Simulation summary

Calculations on HfLuNO$_2$ (I2$_1$2$_1$2$_1$) with DFT-PBEsol yield a V/N of 13 Å³ per atom.

Calculations on Re$_3$Si$_4$ (I4/mmm) with DFT-r2SCAN yield a V/N of 13 Å³ per atom.

Calculations on Zn$_2$BeSTe$_2$ (P6$_3$mc) with PET-OMAD-S (machine-learned potential) yield a V/N of 23 Å³ per atom.

With DFT-PBEsol, we obtain for InSrGe (C2/m) a V/N of 26 Å³ per atom.

With r2SCAN+SOC, we obtain for Zn$_4$Cu$_6$VTa (I4/mmm) a V/N of 13 Å³ per atom.

With r2SCAN+D3(BJ), we obtain for Li2TlAsO4 (I-42m) a V/N of 13 Å³ per atom.

With PET-OMAD-S (machine-learned potential), we obtain for CsNaMgSe2 (I-4m2) a V/N of 30 Å³ per atom.

With DFT-r2SCAN, we obtain for Al$_3$BN$_4$ (P-43m) (under 6 GPa) a V/N of 9 Å³ per atom.

Calculations on PdPt (P-6m2) with DFT (LDA) yield a V/N of 14 Å³ per atom.

With DFT-r2SCAN, we obtain for B$_3$AlAsSb$_3$ (P3m1) a V/N of 19 Å³ per atom.

With SG4, we obtain for AgPtTi (P4/nmm) a V/N of 16 Å³ per atom.

Calculations on Ca2RhPt3 (R-3m) with MS-B86bl yield a V/N of 18 Å³ per atom.

With PET-OMat-S (machine-learned potential), we obtain for AuNaS$_3$ (C2/c) a V/N of 26 Å³ per atom.

With DFT-r2SCAN, we obtain for Ga$_2$CS (I-42d) (remark: doubtful: two programs disagree under PBEsol) a V/N of 16 Å³ per atom.

With PET-OMat-S (machine-learned potential), we obtain for Ag$_2$AuTi (I4/mmm) a V/N of 17 Å³ per atom.

Calculations on LuZrTaO6 (P42nm) with r2SCAN+rVV10 yield a V/N of 13 Å³ per atom.

With BEEF-vdW, we obtain for SnTeS$_4$ (P2/m) a V/N of 27 Å³ per atom.

With PET-OMAD-S (machine-learned potential), we obtain for AlWO$_4$ (C2/m) a V/N of 10 Å³ per atom. In experiments on it, the volume is 9.78 Å³/atom (diffraction).

With DFT-HSE06, we obtain for Al$_2$Ga$_2$Sc$_3$N$_7$ (R-3m) a V/N of 10 Å³ per atom.

Calculations on Ga$_3$MgBa (I-4m2) with DFT-PBEsol yield a V/N of 23 Å³ per atom.

With DFT-r2SCAN, we obtain for HgBa$_2$O$_3$ (R-3m) a V/N of 23 Å³ per atom.

Calculations on AlIn$_2$NSb$_2$ (P3m1) (under 6 GPa) with PET-OMat-S (machine-learned potential) yield a V/N of 24 Å³ per atom.

Calculations on CaBa$_5$ (P4/mmm) with DFT-r2SCAN yield a V/N of 62 Å³ per atom.

With PET-OMAD-S (machine-learned potential), we obtain for AuAgBaTe$_2$ (Cmme) a V/N of 29 Å³ per atom.